Q: What does PET-OMat-S (machine-learned potential) give for trigonal Se [#152] (remark: without LO-TO splitting)?
A: The highest optical phonon frequency at Γ is 227 cm^-1.
As measured, Se (P3121) has a highest zone-centre phonon of 237 cm⁻¹ (Raman-active A1 mode).

Task: estimate the PET-OMat-S (machine-learned potential) result for HfSiC₂ [#156] (remark: without LO-TO splitting).
Answer: highest optical phonon frequency at Γ 822 cm^-1